Calculated properties

Experimentally, Re2C (P63/mmc) has a bulk modulus of 375 GPa (single crystal, single-crystal XRD under compression). Re2C (P63/mmc) was studied in DFT (r2SCAN), where its bulk elastic modulus equals 425 GPa. Within DFT (r2SCAN), the (21-31) facet of V6Mo (R-3) is found to have a surface energy of 2.72 J m-2. Within r2SCAN+rVV10, MgZn4S5 (I-4) (temperature: 300) is found to have a lattice contribution to the thermal conductivity at 300 K, maximized over direction (Boltzmann equation, r2SCAN functional) of 21.64 W/(m K), a κ_L (avg., isotopically pure, 300 K, r2SCAN-BTE) of 22.10 W/(m K), a four-phonon scattering rate of heat-carrying phonons normalized to their total rate at 300 K (Boltzmann equation, r2SCAN functional) of 14.0 %, a κ-weighted median phonon MFP (r2SCAN, BTE, 300 K) of 313.7 nm, a κ_lat along the a axis at 300 K from the phonon Boltzmann equation in r2SCAN of 21.64 W/(m K) and a b-axis lattice thermal conductivity at 300 K from the Boltzmann transport equation with r2SCAN of 21.64 W/(m K). spinel nickel germanate was studied in hybrid DFT (HSE06), where its maximum phonon frequency ω_max at Γ (HSE06, no NAC) equals 770 cm⁻¹, its integrated molar absorption coefficient of the strongest IR line at the HSE06 level equals 1918 km/mol per formula unit, its total IR intensity per unit volume (HSE06) equals 56.20 km/mol per Å³, its strongest IR line intensity normalized to the sum of all IR intensities, calculated with HSE06 equals 49 % and its wavenumber of the most intense infrared band calculated with HSE06 equals 663 cm⁻¹. Within Boltzmann equation in r2SCAN+rVV10, AgZn2AlTe4 (I-42m) is found to have a relative coherence contribution to the lattice thermal conductivity at 300 K (BTE, r2SCAN) of 2.00 %, a lattice thermal conductivity anisotropy ratio κ_max/κ_min at 300 K (BTE, r2SCAN) of 1.14, a 300 K lattice thermal conductivity (LTC) in the lowest-κ direction from r2SCAN Boltzmann transport calculations of 4.09 W/(m K), a r2SCAN BTE mode-averaged phonon linewidth normalized by frequency at 300 K of 1.35 % and an average lattice thermal conductivity at 300 K from the Boltzmann transport equation with r2SCAN of 4.48 W/(m K). Within DFT (r2SCAN), NiPdSn2 (P21/m) is found to have a mean atomic volume of 18.2 Å³ per atom. scheelite-type strontium molybdate was studied in r2SCAN+rVV10, where its net magnetic moment μ equals 0.00 μB/atom. Within DFT (r2SCAN), La2Pd5Ga3 (P-4m2) is found to have a net magnetic moment μ of 0.00 μB/atom. Within DFT (r2SCAN), lanthanum diselenide (P21/c) is found to have a mean atomic volume of 26.4 Å³ per atom. ScAuAl2 (Cmcm) was studied in DFT (r2SCAN), where its mean atomic volume equals 17.8 Å³ per atom. Within DFT (r2SCAN), K2HgSnSe4 (I-42m) is found to have a bulk elastic modulus of 23 GPa. Within hybrid DFT (HSE06), scheelite-type rubidium perrhenate is found to have a theoretical smallest direct gap of 5.82 eV. As measured, K2TeS3 (P21/c) has a volume of 31.75 Å³/atom (293 K, diffraction). Within DFT (r2SCAN), K2TeS3 (P21/c) is found to have a mean atomic volume of 32.4 Å³ per atom. Sr14Sn3As12 (R3) was studied in r2SCAN+rVV10, where its formation energy from the elements equals -1.24 eV/atom. Zn3TeSe2 (Cc) was studied in ensemble Monte Carlo (on r2SCAN's valleys corrected by HSE06), where its transient electron drift velocity averaged over the initial 50 nm at 100 kV/cm equals 3.59 10⁷ cm/s and its v_drift (electrons, F = 100 kV/cm) equals 0.72 10⁷ cm/s. KUO3 (Pm-3m) was studied in r2SCAN+U, where its mean atomic volume equals 16.0 Å³ per atom. CaTm2O4 (Pnma) was studied in hybrid DFT (HSE06), where its ε_inf equals 3.68, its lowest Γ-point optical vibrational wavenumber equals 37 cm⁻¹, its ω_max(Γ) with LO–TO splitting equals 674 cm⁻¹ and its average frequency ω_avg of the polar lattice vibrations equals 60 cm⁻¹. Within r2SCAN+U, Mg8Mn3O11 (R-3m) is found to have a phonon mean free path at 50% cumulative lattice thermal conductivity at 300 K (BTE, r2SCAN+U) of 10.4 nm and a r2SCAN+U BTE 4ph share of heat-carrying phonon scattering at T = 300 K of 9.0 %. Within r2SCANh, RbNbS5 (P21/c) is found to have a net magnetic moment μ of 0.00 μB/atom. ZrNbFe4 (F-43m) was studied in DFT (r2SCAN), where its degree of cancellation of the positive thermal expansivity contribution by negative-γ phonon modes at T = 300 K (r2SCAN meta-GGA) equals 0.00 % and its direction-averaged CLTE at 300 K (full QHA with r2SCAN) equals 8.1 ×10⁻⁶ K⁻¹. Within r2SCAN+rVV10, Rb3In2Bi3 (Cmcm) is found to have a hyperbolic bandwidth of 0.00 eV, a chroma C* of 3, a CIE 1976 lightness (L*) of 70, a redness (a*) of 2, a b* (yellowness/blueness) of -2 and a solar absorption efficiency of a flat surface of 62 %. GaAl2N3 (Cmc21) was studied in DFT (r2SCAN), where its effective mass of electrons equals 0.30 m_0. Within hybrid DFT (HSE06), GdAuTe2 (P-421m) is found to have a theoretical band gap E_g of 0.87 eV. Within DFT (r2SCAN), PrTl2 (Cmmm) is found to have a shear modulus G of 26 GPa and an elastic modulus of 66 GPa.